DFT results

Formula	Space group	System	Method	ΔE_f [eV per atom]	experiment
CaB2C	R-3m, No. 166	-	DFT (r2SCAN)	-0.26	-
BaPt3ZnAl4	Cmcm, No. 63	-	DFT (PBEsol)	-0.83	-
NaTl2VSe4	I-42m, No. 121	-	r2SCAN+rVV10	-0.78	-
NbRu3C	Pm-3m, No. 221	-	r2SCAN+rVV10	-0.05	-
KPdAlCl6	P-1, No. 2	-	r2SCAN+rVV10	-1.57	-
Zr8H9	Fm-3m	-	DFT (r2SCAN)	-0.43	-
MoOF2	Cc, No. 9	-	r2SCAN+U	-2.46	-
Ruddlesden-Popper SrLa2Al2O7	I4/mmm, No. 139	-	DFT (r2SCAN)	-3.51	-
MnRh2Se4	Fd-3m, No. 227	-	DFT (r2SCAN)	-0.64	-
CuNi2O3	Immm, No. 71	-	r2SCAN+U	-1.00	-
CsTl2TaS4	P-42c	-	DFT (r2SCAN)	-1.03	-
CdInS2Cl	Pmmn	no spin	rev-vdW-DF2	-0.75	-
PtSnBr6Cl2	P1, No. 1	-	vdW-DF-cx	-0.52	-
HfTaGa6	Fm-3m	no spin	DFT (PBE)	-0.15	-
K4PtTeSe4	Pmmm, No. 47	-	r2SCAN+rVV10	-0.98	-
Li2CoBO4	I-4, No. 82	-	r2SCAN+U	-2.06	-
Li5AgO4	I-4, No. 82	-	r2SCANh	-1.54	-
double perovskite Sr2CuWO6	-	-	hybrid DFT (HSE06)	-2.32	-
LiLa2Pt3	R-3m, No. 166	-	DFT (PBE)	-0.92	-
rhombohedral KNbO3	R3m, No. 160	-	hybrid DFT (HSE06)	-2.60	KNbO3 (orthorhombic perovskite, Amm2): formation enthalpy -1336 kJ/mol (powder, 298 K, oxide melt solution calorimetry with thermochemical cycle)
γ-Ni2SiO4	-	-	r2SCAN+U	-2.05	formation enthalpy -1390 kJ/mol (powder, 298.15 K)
LaNb4O6	P4/mmm, No. 123	-	DFT (r2SCAN)	-2.64	-
Ti4Ni4Be2Si5	I4/mmm, No. 139	-	DFT (r2SCAN)	-0.70	-
SrY4Ge3	P-6c2, No. 188	-	DFT (r2SCAN)	-0.84	-